cubic RbW₃ (Fm3̄m, no. 225) / DFT (PBEsol) / formation energy 2.0 eV/atom
tetragonal In₂BP₂As (I4̄m2, no. 119) / vdW-DF-C09 / formation energy 0.1 eV/atom
tetragonal B₃As₂Sb (I4̄m2, no. 119) / DFT (PBEsol) / formation energy 0.2 eV/atom
rhombohedral NaNCO (R3m, no. 160) / SevenNet-0 (machine-learned potential) / formation energy -1.0 eV/atom [measured: formation enthalpy = -405 kJ/mol (298.15 K, critically evaluated thermochemical data)]
trigonal ordered SbP₁.₅As₀.₅Al (P3m1, no. 156) / DFT (PBEsol) / formation energy 0.0 eV/atom
M-YNbO₄ / DFT (PBEsol) / formation energy -3.3 eV/atom
cubic ordered Zr₀.₇₅Ti₀.₂₅N (Pm3̄m, no. 221) / vdW-DF-cx / formation energy -1.9 eV/atom
L21 TiRu₂Al / r2SCAN meta-GGA / formation energy -0.8 eV/atom
cubic Ta₃AlC (Pm3̄m, no. 221) / SevenNet-l3i5 (machine-learned potential) / formation energy -0.4 eV/atom
tetragonal Pb₂MgSe₂Te (I4/mmm, no. 139) / PET-MAD-S 1.6 (machine-learned potential) / formation energy -0.8 eV/atom
vacancy-ordered double perovskite Rb₂PtCl₆ / PET-OMat-S (machine-learned potential) / formation energy -1.4 eV/atom [measured: formation enthalpy = -1245.6 kJ/mol (298 K)]
Heusler TiCu2In (Fm-3m) / DFT-LDA / formation energy -0.2 eV/atom
trigonal TiCu (P3m1, no. 156) / DFT (PBEsol) / formation energy 0.1 eV/atom [measured: TiCu (P4/nmm): formation enthalpy = -22.25 kJ/mol (calorimetry)]
tetragonal Mg₂ZnTe₃ (I4̄m2, no. 119) / DFT-LDA / formation energy -0.7 eV/atom
hexagonal TiWHfC (P6̄m2, no. 187) / LAK (remark: doubtful: it includes the strain energy of another functional's geometry) / formation energy -0.2 eV/atom
tetragonal ordered Hf₀.₅Zr₀.₂₅Ti₀.₂₅N (P4mm, no. 99) / r2SCAN+SOC (remark: doubtful: it includes the strain energy of another functional's geometry) / formation energy -1.9 eV/atom
tetragonal TaSb₂ (I4/mcm, no. 140) / MACE-MPA-0 (machine-learned potential) / formation energy -0.1 eV/atom
antiperovskite Ti3InC (Pm-3m) / DFT (PBE) / formation energy -0.6 eV/atom
monoclinic Cu₃AlRh₂O₆ (C2/m, no. 12) / AM05 (remark: doubtful: it includes the strain energy of another functional's geometry) / formation energy -1.1 eV/atom
trigonal ZrWN (P3m1, no. 156) / WC / formation energy -0.9 eV/atom
cubic HfNb₃C₄ (Pm3̄m, no. 221) / DFT (PBEsol) / formation energy -0.7 eV/atom
hexagonal TaW₂N₃ (P6̄2m, no. 189) / WC / formation energy -0.8 eV/atom
CsCl-type AlIr / DFT (PBEsol) / formation energy -0.9 eV/atom [measured: formation enthalpy = -185.5 kJ/mol (powder, direct synthesis calorimetry)]
trigonal Nb₂WCN₂ (P3m1, no. 156) / PET-MAD-S 1.6 (machine-learned potential) / formation energy -0.9 eV/atom